First-principles data

The (11-20) surface plane of Br6 Sn1 Zr1 in R-3, no. 148 (d_slab = 17.1 Å) was studied in HISS (remark: doubtful: it includes the strain energy of another functional's geometry), where its E_surf equals 0.1 J/m^2. A (001) surface slab of Nb2 W1 (thickness of about 10 Å, with substitution of the outermost Nb by Mo) was studied in DFT-PBEsol, where its nearest-neighbor distance averaged over all atoms equals 2.697 Å, its thickness between the outermost atoms equals 7.680 Å and its distance from a substituted site to the nearest host atom in the film equals 2.645 Å. tantalum digermanide (TaGe2) in P3212, no. 153 was studied in r²SCAN+rVV10, where its DOS within ~0.4 eV of E_F equals 0.300 states/eV per atom. S substituting for P (6-fold site) in KZn4P3 in R-3m (1 in 12) was studied in MACE-MPA-0 (machine-learned potential), where its energy of substitution equals -0.5 eV. The (010) surface of CaH2F4 in Fddd (12.6 Å film) was studied in DFT-r2SCAN, where its ionization potential (IP) equals 9.1 eV. An Au dopant on a Cu site (AuCu) in Cu1 S4 Zr2 in I41/amd, no. 141 (substitution level 1/4) was studied in DFT-r2SCAN, where its energy of substitution equals 1.1 eV. The (110) surface plane of Cu1 Hf5 Zn4 in P4/mmm, no. 123 (d_slab = 9.2 Å) was studied in DFT-PBEsol, where its E_vac − E_F equals 4.3 eV. Within DFT-PBEsol, NiPd5Fe2 in I4/mmm is found to have a DOS within ~0.4 eV of E_F of 0.985 states/eV per atom, a DOS spin polarization near E_F of -57.75 %, an arithmetic mean of the Voigt and Reuss shear moduli of 85.98 GPa, a modulus of elasticity (Hill average) of 225.9 GPa, a largest single-site spin moment (m_max) of 3.267 μB and an excess enthalpy over a mechanical mixture of Pm-3m Ni3Fe and Pm-3m Pd3Fe of 26.06 meV per atom. The (10-10) surface plane of Cu1 Hf1 Zn1 in P-62m, no. 189 (d_slab = 17.5 Å) was studied in r²SCAN+SOC, where its E_vac − E_F equals 4.0 eV. Within mBEEF, a neutral Al vacancy in ZnGa8Al2 in P4/mmm (33-atom cell, from the pure elements) (remark: doubtful: it includes the strain energy of another functional's geometry) is found to have a formation energy of 0.2 eV. Within HISS, a neutral vacant Si site (VSi) (site 4 of 6) in Si6 Sn1 in C2/m, no. 12 (42-site supercell) (remark: doubtful) is found to have a total magnetization of the cell of 0.000 μB. Within mBEEF, the (110) surface of HfTiTaPd in P4mm (9.1 Å film) is found to have an E_vac − E_F of 4.1 eV. Within DFT-HSE06, the (110) surface plane of Co3 Ni2 Pd1 in P4/mmm, no. 123 (d_slab = 7.1 Å) (remark: doubtful: it includes the strain energy of another functional's geometry) is found to have an E_surf of 1.3 J/m^2. Within DFT-r2SCAN, Ni4 Rh1 Ta1 in F-43m, no. 216 is found to have a DOS within ~0.4 eV of E_F of 1.033 states/eV per atom. The (110) surface plane of Ni1 Pd5 in P4/mmm, no. 123 (d_slab = 5.8 Å) was studied in DFT-r2SCAN, where its E_surf equals 1.8 J/m^2. Within DFT-r2SCAN, Ni substituting for Co in Sc2CoAl3 in P63/mmc (16.7% Ni) is found to have a DOS within ~0.4 eV of E_F of 0.662 states/eV per atom. The (100) surface of Zn3SSeTe in Imm2 (6.1 Å film) was studied in rVV10, where its theoretical band gap E_g equals 1.4 eV. Within DFT-HSE06, the (010) surface plane of As1 Nb3 P2 in Fdd2, no. 43 (d_slab = 3.6 Å) is found to have an E_vac − E_F of 4.2 eV. In2 Sr1 Y3 in Pmc21, no. 26 was studied in PET-OMAD-S (machine-learned potential), where its arithmetic mean of the Voigt and Reuss shear moduli equals 22.85 GPa, its modulus of elasticity (Hill average) equals 57.68 GPa, its Hill-averaged Poisson ratio equals 0.262, its longitudinal sound speed in the polycrystalline material equals 3.569 km s⁻¹, its polycrystalline transverse sound velocity equals 2.026 km s⁻¹ and its Debye temperature from elastic wave velocities equals 218.2 K. Within DFT-PBEsol, a Ge dopant on an Al site (GeAl) (site 2 of 5) in Ag1 Al7 La2 in P-4m2, no. 115 (substitution level 1/28) is found to have an energy of substitution of 0.2 eV. As1 Fe1 Ti1 in P-62m, no. 189 was studied in MGGAC, where its DOS within ~0.4 eV of E_F equals 0.663 states/eV per atom. Within r²SCAN+SOC, a Lu dopant on a Sc site (LuSc) (site 1 of 3) in Sc3 Zr1 in C2/m, no. 12 (substitution level 1/24) (remark: doubtful: it includes the strain energy of another functional's geometry) is found to have an energy of substitution of 0.1 eV. Within DFT-HSE06, Co substituting for B in BN in F-43m (3.7% Co) (remark: doubtful) is found to have a theoretical largest energy gap near the Fermi level of 2.171 eV. Experiment gives undoped BN (zincblende, F-43m) a band gap of 6.4 eV (300 K). The (110) surface plane of Al2 Ru3 W1 in P4/mmm, no. 123 (d_slab = 8.5 Å) was studied in DFT-PBEsol, where its E_vac − E_F equals 4.9 eV. Within DFT (LDA), the (001) surface plane of Ag1 Ga1 O1 S1 in P21/c, no. 14 (d_slab = 8.7 Å) is found to have a theoretical band gap E_g of 1.6 eV. Cu3Nb2O8 in P-1 was studied in r²SCANh (remark: not the ground state), where its theoretical energy separation between the highest filled and lowest empty states equals 2.179 eV and its largest single-site spin moment (m_max) equals 0.735 μB. In the lab, it shows an ordered moment of 0.89 μB (triclinic, polar helicoidal magnetic phase, powder, for Cu, 1.6 K). C5 Hf4 Mo1 N1 Nb1 in P1, no. 1 was studied in DFT-HSE06, where its V/N equals 12 A^3/atom. A Nb dopant on a Cd site (NbCd) in chalcopyrite cadmium silicon arsenide (substitution level 1/10) was studied in DD-PBE0, where its theoretical energy separation between the highest filled and lowest empty states equals 0.199 eV, its total magnetization of the cell equals 1 μB and its largest single-site spin moment (m_max) equals 0.636 μB. Within DFT-HSE06, Cu substituting for Ni in SrNi2Ge in P63/mmc (1 in 16) is found to have an energy of substitution of 0.3 eV. Within r²SCAN+D3(BJ), zirconium ditelluride (ZrTe2) in Cmc21, no. 36 is found to have a theoretical band gap E_g of 0.0 eV. A neutral Cu-on-Sc antisite defect (CuSc) (10-fold site) in Cu1 Ga2 Sc2 in C2/m, no. 12 (30-site supercell) was studied in DFT-PBEsol, where its DOS within ~0.4 eV of E_F equals 0.633 states/eV per atom. The (10-10) surface plane of Ga3 Ru1 Sr2 in P63/mmc, no. 194 (d_slab = 9.9 Å) was studied in DFT-PBEsol, where its E_vac − E_F equals 2.4 eV.